PBE predicts that GeHfO4 (P63mc) has a mean atomic volume of 26 Å³ per atom. In experiments on GeHfO4 (I41/a), the volume is 10.34 Å³/atom (diffraction).